DFT results

When Ga₂Ni₂Y₂O₉ [Pbam] is calculated with r2SCAN, the total magnetic moment per atom is 0.13 Bohr magnetons per atom.

When In3Ga3Al2As8 [P3m1] is calculated with PBE, the V/N is 25.9 Å³/atom.

When MnSc₂S₄Cl₂ [I4/mmm] is calculated with r2SCAN+rVV10, the total magnetic moment per atom is 0.33 Bohr magnetons per atom.

We ran MACE-MPA-0 (machine-learned potential) on α-FeBiO₃ ((0001) in-plane biaxial strain of -2.25%) and found that its V/N is 12.7 Å³/atom. In experiments on unstrained FeBiO3 (R3c), the volume is 12.48 Å³/atom (diffraction).